PBE run on β-Si3N4, (0001) slab, thickness t = 5.9 Å finished: ionization potential = 6.14 eV
PBEsol run on AuO2 (I4_1/amd), (001) slab, thickness t = 11.8 Å finished: density of states within about 0.2 eV of the Fermi level = 0.855 states/eV per atom
LDA run on Al2Cu (C2/m) finished: density of states within about 0.2 eV of the Fermi level = 0.301 states/eV per atom
PBEsol run on alpha-WO3 (P4/ncc), (100) slab, thickness t = 7.9 Å finished: ionization potential = 8.54 eV
r2SCAN run on HfC, slab model of the (001) surface, thickness of about 12 Å, with substitution of the outermost Hf by W finished: density of states within about 0.2 eV of the Fermi level = 0.501 states/eV per atom
PBE+D3 run on In2SeS (P-3m1), free-standing 2D crystal, 2L finished: ionization potential = 5.79 eV
PET-MAD-S 1.6 (machine-learned potential) run on InAl2P3 (Imm2), (100) slab, thickness t = 5.9 Å finished: surface energy = 0.94 J/m²
PBEsol run on rutile SnO2, (001) slab, thickness t = 6.4 Å finished: ionization potential = 6.95 eV [measured: SnO2 (rutile, P42/mnm): ionisation energy = 8.5 eV]
PET-OMAD-S (machine-learned potential) run on CuPt-ordered GaAlAs2 (R3m), (11-20) slab, thickness t = 6.0 Å finished: surface energy = 0.74 J/m²
mBJ run on In5AlN6 (R3) finished: calculated widest gap near the Fermi level = 1.182 eV, calculated gap between filled and empty levels = 1.182 eV
PBEsol run on MgCu4Sn (F-43m), neutral Mg-on-Sn antisite, 24-atom cell finished: density of states within about 0.4 eV of the Fermi level = 0.328 states/eV per atom
r2SCAN run on IrGe (Pnma), (010) slab, thickness t = 3.6 Å finished: mean distance to the nearest neighbour = 2.420 Å, distance between the film's outermost nuclei = 2.420 Å, shortest distance between two atoms = 2.420 Å